Calculated properties

LaOBr [P4/nmm]
functional: r²SCAN
calculated band gap: 4.29 eV
observed: band gap = 5.35 eV (powder, diffuse reflectance)

Al2Si2O7 [P-31m]
functional: HSE06, of the electrons alone, at long wavelengths
birefringence: 0.028
refractive index: 1.583
observed: Al2Si2O7 (high-pressure phase): refractive index = 1.757 (at 589 nm, mean index, synthesised above about 100 kbar, possible OH content)

Nb5Pt3 [Fmmm]
functional: r²SCAN
volume: 16.9 Å³/atom

ScP3O8F2 [P1]
functional: r²SCAN
calculated least direct gap: 5.91 eV